Calculated properties

According to MACE-MPA-0 (machine-learned potential), titanium monosilicide in Pm3̄m (at 1.5 GPa) has a cell volume per atom of 15.1 A^3/atom.

At the LDA level, ordered Mg₀.₅Cd₀.₅S in P3m1 (at 2 GPa) shows a unit-cell edge length a of 3.991 Å, a c-axis length of 6.440 Å, a density of 3.754 g cm⁻³, a ⟨dNN⟩ of 2.418 Å, a shortest bond length from Cd to its first coordination sphere of 2.462 Å and a longest Cd–neighbour distance in the first coordination sphere of 2.472 Å.

According to r2SCAN+D3(BJ)-ATM, LiNbS₃ in R3c (under biaxial strain of -4.5% in the (0001) plane) has a cell volume per atom of 18.1 A^3/atom.

According to SevenNet-0 (machine-learned potential), Na₂CoNiO₄ in P3̄m1 has a lowest q = 0 optical phonon frequency ν_opt (minus sign if imaginary) of -54.76 cm-1.

At the RPBE level, ordered Hf₀.₅Ti₀.₅O₂ in I4̄m2 (+1.5% biaxial strain in (110), no Poisson relaxation) (remark: doubtful) shows a hole conductivity effective mass (directional harmonic mean) of 2.987 m_0.

At the revPBE level, Al₃NP₂ in P3m1 shows a bulk modulus K of 92 GPa.

According to LDA, PtCo3Si4 in R3 has a formation energy of -0.64 eV per atom.

At the PET-MAD-S 1.6 (machine-learned potential) level, Ta₂NbW₂C₅ in R3̄m shows a lowest q = 0 optical phonon frequency ν_opt (minus sign if imaginary) of 59.87 cm-1.

According to HSE06, cesium antimonide in Fm3̄m (at 2 GPa) has a calculated VBM–CBM gap of 1.35 eV. As measured, Cs3Sb (alloy, Fd-3m) at ambient pressure has a band gap of 1.6 eV (300 K).

According to LDA, Mg₂Bi in P6/mmm (remark: doubtful) has a DOS within ~0.2 eV of EF of 0.553 states/eV per atom and a mean Fermi velocity ⟨vF⟩ of 8.800 10⁵ m/s.

According to PBEsol, columbite-type magnesium niobate has a longest O–neighbour distance in the first coordination sphere of 2.289 Å.

At the RPBE level, CoCuSbP in P3m1 (+2% biaxial strain in the (11-20) plane) shows a DOS within ~0.2 eV of EF of 0.560 states/eV per atom, a mean Fermi velocity ⟨vF⟩ of 4.766 10⁵ m/s, an elastic strain energy of 4.862 meV atom⁻¹ and an average in-plane normal stress (+ tensile, − compressive) of 2.316 GPa.

According to LDA (VWN), Sr₂TiRuO₆ in I4/m has a DOS within ~0.2 eV of EF of 0.566 states/eV per atom.

According to LDA, ordered CdS₀.₂₅Se₀.₂₅Te₀.₅ in Pm has a cell volume per atom of 29.6 A^3/atom.

At the PET-MAD-S 1.6 (machine-learned potential) level, MgGeSi₂N₄ in I4̄ shows an elastic stiffness c11 of 239.8 GPa, an elastic stiffness c12 of 62.09 GPa, an elastic stiffness c13 of 130.3 GPa, an elastic stiffness c33 of 172.6 GPa and an elastic stiffness c44 of -3953 GPa.

According to LDA, PbLaSn2O6 in R32 has a formation energy of -2.02 eV per atom.

At the PET-OMat-S (machine-learned potential) level, orthorhombic LaScO3 in Pnma (-1% biaxial strain in the (001) plane) shows an elastic strain energy of 2.194 meV atom⁻¹ and an average in-plane normal stress (+ tensile, − compressive) of -2.630 GPa.

At the PBEsol level, Zn₂PdAl in F4̄3m (remark: without LO-TO splitting) shows a top zone-centre optical mode of 250 cm-1.

At the PET-OMat-S (machine-learned potential) level, Zr₆NiZn in Pm3̄ (remark: without LO-TO splitting) shows a top zone-centre optical mode of 224 cm-1.

At the B3LYP level, ZrSiO4 in F-43m (-0.5% biaxial strain in the (110) plane) shows a calculated VBM–CBM gap of 6.66 eV. Experimentally, unstrained ZrSiO4 (amorphous) has a band gap of 6.0 eV.

At the PBE+D3 level, Bi₂Sr₂MgCu₂O₈ in I4/mmm (at 3 GPa) shows a cell volume per atom of 13.7 A^3/atom.

At the r2SCAN+D3(BJ) level, germanium shows a calculated Eg (direct) of 0.480 eV.

At the PBE level, Pb₄SnTe₅ in I4/mmm shows a cell volume per atom of 35.0 A^3/atom.

At the PET-MAD-S 1.6+D3(BJ) (machine-learned potential) level, LiGaSTe in R3m shows a bulk modulus K of 36 GPa.